Calculated properties

HSE06 hybrid DFT run on monoclinic Zn₃TeO₆ (space group C2/c) finished: computed band gap = 3.2 eV
evGW0 run on chalcopyrite MgSnAs₂ (space group I4̄2d) finished: computed band gap = 1.5 eV
HSE06 hybrid DFT run on rhombohedral Bi₂Sn₃Te₆ (space group R3̄m) finished: computed band gap = 0.6 eV
DD-r2SCANH with spin-orbit coupling run on cubic Sr₂YNbO₆ (space group Fm3̄m) finished: computed band gap = 5.5 eV [expt.: Sr2YNbO6 (P21/c): band gap 3.9 eV (powder, diffuse reflectance)]
HSEsol run on trigonal Ba₅Nb₄O₁₅ (space group P3̄m1) finished: computed band gap = 4.2 eV [expt.: band gap 3.85 eV (layered perovskite)]
HSE06 hybrid DFT run on Li11TiBi5 (space group Cm) finished: computed band gap = 0.5 eV
r2SCAN meta-GGA run on triclinic RaAs₈ (space group P1̄) finished: computed band gap = 0.7 eV
DD-r2SCANH with spin-orbit coupling run on smirnite (Bi₂O₂(TeO₃)) finished: computed band gap = 3.7 eV [expt.: band gap 3.21 eV]
HSE06 hybrid DFT run on In2SnS (space group I-42d) finished: computed band gap = 0.2 eV
r2SCAN meta-GGA run on monoclinic FeNbTe₃ (space group P2₁/m) finished: computed band gap = 0.1 eV
HSE06 hybrid DFT run on β-CdC₂O₄ finished: computed band gap = 5.1 eV
HSE06 hybrid DFT run on orthorhombic AgMg₂AlS₄ (space group Pmn2₁) finished: computed band gap = 3.8 eV
HSE06 hybrid DFT run on monoclinic Er₅Rh₂O₁₂ (space group C2/m) (remark: 4f levels left out) finished: computed band gap = 0.8 eV
r2SCANh run on trigonal MgBe₂As₂ (space group P3̄m1) finished: computed band gap = 1.3 eV
HSE06 hybrid DFT run on Ca4ZrO6 (space group R-3c) finished: computed band gap = 5.1 eV
optB86b-vdW run on cubic Y₃SnC (space group Pm3̄m) finished: computed band gap = 0.0 eV